tetragonal GaNi2W (P4/mmm) by MACE-MPA-0 (machine-learned potential) → V/N 12.8 Å^3/atom
orthorhombic Co5W (Cmmm) by PET-OMat-S (machine-learned potential) → V/N 11.4 Å^3/atom
tetragonal HgPbS2 (P4/mmm) by PBEsol → V/N 22.9 Å^3/atom
orthorhombic trinickel aluminide (Ni3Al) (Cmmm) by LDA → V/N 10.6 Å^3/atom
monoclinic In6Ag3Ni2Co (Pm) by r²SCAN → V/N 18.2 Å^3/atom
rhombohedral WZr6 (R-3) by EAM (force field) → V/N 21.7 Å^3/atom
tetragonal GaNa3I4 (I4/mmm), -3% uniaxial deformation along [110] by r²SCAN → V/N 33.8 Å^3/atom
rhombohedral PbLa2CaO6 (R-3) by N12 → V/N 15.3 Å^3/atom
ZrFe6Ge4Si2 (P6/mmm) by PBEsol (remark: doubtful) → V/N 12.8 Å^3/atom
orthorhombic Au3Y2Si (Pmm2), biaxial ε∥ = +0.5%, (100) plane by MACE-MPA-0 (machine-learned potential) → V/N 21.4 Å^3/atom
NiAs-type SnIr by PET-OMAD-S (machine-learned potential) → V/N 19.2 Å^3/atom [observed: volume 19.05 Å³/atom (diffraction)]
tetragonal Ru3Nb (I4/mmm), -2.4% uniaxial deformation along [001] by MS1 → V/N 14.4 Å^3/atom
cubic SnMg6SiNF (F-43m) by HSE06 → V/N 16.4 Å^3/atom
Li2Nb2Se3S (P3m1) by PET-OMAD-S (machine-learned potential) → V/N 17.1 Å^3/atom
orthorhombic Ta5B6 (Cmmm) by r²SCAN → V/N 10.7 Å^3/atom [observed: volume 10.61 Å³/atom (diffraction)]
rhombohedral VTa2HfC3 (R3m) by r²SCAN → V/N 12.2 Å^3/atom
orthorhombic ordered Hg0.75Zn0.25S0.5Se0.5 (Cmm2), -2% uniaxial deformation along [100] by PBEsol → V/N 25.3 Å^3/atom
C16H4Cl4N4 (P-1), +1% biaxial strain in the (010) plane by rVV10 → V/N 12.5 Å^3/atom [observed: unstrained C16H4Cl4N4 (P-1): volume 12.89 Å³/atom (296 K, diffraction)]
rhombohedral Al5N3PAs (R3m), at a pressure of 5 GPa by PET-MAD-S 1.6 (machine-learned potential) → V/N 13.6 Å^3/atom
tetragonal Cu5NiPt4 (P4/mmm) by PET-OMat-S (machine-learned potential) → V/N 13.3 Å^3/atom
tetragonal Ti2La2O5Se2 (I4/mmm) by r²SCAN → V/N 17.1 Å^3/atom
monoclinic ordered Al2S2Se0.5Te0.5 (C2/m) by PBEsol → V/N 24.4 Å^3/atom
orthorhombic Ge5Si4C (Imm2), biaxial ε∥ = +3%, (001) plane by PBEsol → V/N 19.7 Å^3/atom
orthorhombic CuOBr (Pna2_1) by LDA (remark: doubtful: it relaxed to a cell whose proportions differ from the given one's by over 8%) → V/N 17.4 Å^3/atom
orthorhombic BiPd5 (Cmme), +1.5% uniaxial deformation along [100] by HSE06 → V/N 16.3 Å^3/atom
Y2H2FBr3 (P3m1) by r²SCAN+D3(BJ) → V/N 19.2 Å^3/atom
tetragonal AgRbC2 (P4/mmm) by HSE06 → V/N 27.6 Å^3/atom
Zr2Au4Mg3 (P-3m1) by PBEsol → V/N 18.7 Å^3/atom
hexagonal Zn5MgSe6 (P-62m) by vdW-DF-cx → V/N 23.1 Å^3/atom
orthorhombic copper(I) dicyanamide (CuC2N3) (Pnma) by r²SCAN → V/N 13.6 Å^3/atom
Nb5Cd (Cmmm) by HSE06 → V/N 18.2 Å^3/atom
monoclinic ordered ZrS1.5Se0.5 (Cm) by vdW-DF-C09 (remark: doubtful) → V/N 18.4 Å^3/atom